PBE gives ordered Ga₀.₇₅Al₀.₂₅As (Amm2) (at 6 GPa) (remark: without LO-TO splitting) a highest optical phonon frequency at Γ of 384 1/cm.
PBE+D3(BJ) predicts that ordered GaTe₀.₅Se₀.₅ (P3̄m1) (remark: without LO-TO splitting) has a highest optical phonon frequency at Γ of 294 1/cm.
MACE-MPA-0 (machine-learned potential) gives AlB2 (P6/mmm) (-3% biaxial strain in the (0001) plane) (remark: without LO-TO splitting) a highest optical phonon frequency at Γ of 784 1/cm. Measurements on unstrained AlB2 (hexagonal AlB2-type, P6/mmm) find a highest zone-centre phonon of 980 cm⁻¹ (Raman scattering).
SevenNet-l3i5 (machine-learned potential) predicts that MnFePd₃Ni₃ (P4̄m2) (remark: without LO-TO splitting) has a highest optical phonon frequency at Γ of 277 1/cm.